Benchmark for YPO4 (I41/amd)

Band gap: calculated: LDA+U 0.00 eV; LDA (VWN) 0.00 eV; PBEsol+SOC 0.00 eV; HSE06 0.00 eV; PBEsol 0.00 eV; r2SCAN 0.00 eV | measured: 8.55 eV (optical gap, powder, 7 K, exciton peak in VUV luminescence excitation spectrum)
Density: calculated: PBEsol 4.979 g/cm³ | measured: 4.25 g/cm³ (xenotime); 4.307 g/cm³ (xenotime, 298 K); 4.31 g/cm³; 4.277 g/cm³ (xenotime, X-ray density)
Highest zone-center phonon (calculated without LO-TO splitting): calculated: PBEsol 725.8 cm⁻¹; SevenNet-0 (machine-learned potential) 808.4 cm⁻¹; r2SCAN 757.8 cm⁻¹ | measured: 1056 cm⁻¹ (295 K, micro-Raman)
Volume: calculated: HSE06 10.02 Å³/atom; PBEsol 10.22 Å³/atom; SevenNet-0 (machine-learned potential) 10.53 Å³/atom; r2SCAN 10.32 Å³/atom | measured: 11.90 Å³/atom (diffraction)
Lattice constant c: calculated: PBEsol 9.506 Å | measured: 5.982 Å; 6.019 Å (xenotime (zircon-type) tetragonal, 300 K, powder XRD); 5.98 Å (xenotime, zircon type); 6.052 Å (tetragonal)
Lattice constant a: calculated: PBEsol 5.08 Å | measured: 6.894 Å (tetragonal); 6.885 Å